In2AlP3 in I-4m2
functional: HSE03
calculated Eg^dir: 1.799 eV

ScPb2BiO6 in Amm2
functional: HSE06
calculated Eg^dir: 0.637 eV

WSSe in P-6m2
functional: r²SCAN
calculated Eg^dir: 1.081 eV
experimental value: WSSe (alloy, P63/mmc): optical gap 1.77 eV (1 layer, micro-photoluminescence peak)

hafnium dioxide in P-3m1
functional: HSE06@PBE
calculated Eg^dir: 6.702 eV
experimental value: HfO2 (monoclinic, P21/c): smallest direct gap 5.61 eV (powder, 300 K, diffuse reflectance)